Calculated properties

| formula | symmetry | method | remark | formation energy [eV/atom] | measured |
|---|---|---|---|---|---|
| monoclinic Pt₂AlSi | P2₁/m, monoclinic | MACE-MPA-0 (machine-learned potential) | - | -0.86 | - |
| orthorhombic Si₅Ge₄Sn | Imm2, orthorhombic | SCAN+rVV10 | doubtful: it includes the strain energy of another functional's geometry | 0.06 | - |
| tetragonal Pd₂B | I4/mcm, tetragonal | HSE06 hybrid DFT | - | -0.18 | - |
| tetragonal In₂GaBAs₄ | I-42m, tetragonal | r2SCAN meta-GGA | - | -0.19 | - |
| hexagonal BaHOBr | P6₃mc, hexagonal | DFT-LDA | doubtful: it includes the strain energy of another functional's geometry | -2.24 | - |
| Li5Al2 | C2/c | DFT (PBEsol) | - | -0.10 | - |
| trigonal HfSi₂C₃ | P3m1, trigonal | r2SCAN+rVV10 | - | 0.49 | - |
| tetragonal ZrMoNi₂Si₄ | P4mm, tetragonal | r2SCAN meta-GGA | - | -0.54 | - |
| TaAg5 | P-62m | PET-OMat-S (machine-learned potential) | - | 0.26 | - |
| monoclinic AgCd₂GaS₄ | Pm, monoclinic | HSE06 hybrid DFT | doubtful: it includes the strain energy of another functional's geometry | -0.59 | - |
| monoclinic Sb₂SSe₂ | Cc, monoclinic | HSE06 hybrid DFT | doubtful: it includes the strain energy of another functional's geometry | -0.12 | - |
| monoclinic Co₂Cu₃Ni₃ | Pm, monoclinic | HSE06 hybrid DFT | doubtful: the cell isn't fully relaxed | -0.03 | - |
| triclinic C₁₈H₁₂AgS₁₂ | P-1, triclinic | LAK | doubtful: it includes the strain energy of another functional's geometry | 0.00 | - |
| Cs2ReCl6 | Fm-3m | DFT (PBEsol) | - | -1.39 | - |
| orthorhombic ZnGa₂O₄ | Cmcm, orthorhombic | rSCAN | doubtful: it includes the strain energy of another functional's geometry | -1.87 | - |
| cubic LaGa₂ | Fd-3m, cubic | r2SCAN+rVV10 | - | -0.66 | LaGa2 (P6/mmm): formation enthalpy -207.6 kJ/mol (298 K, direct synthesis calorimetry) |